chalcopyrite CuBSe2 (I-42d)
functional: AM05
computed energy gap: 1.4 eV

In6S7 (P21/m)
functional: r2SCAN meta-GGA
computed energy gap: 0.5 eV
expt.: band gap 0.64 eV (single crystal, electrical conductivity and Hall coefficient against temperature)

MgScRhPt (P4/nmm)
functional: HSE12s
computed energy gap: 0.0 eV

calcite-type GaBO₃ (R3̄c, no. 167)
functional: RS-DDH
computed energy gap: 7.2 eV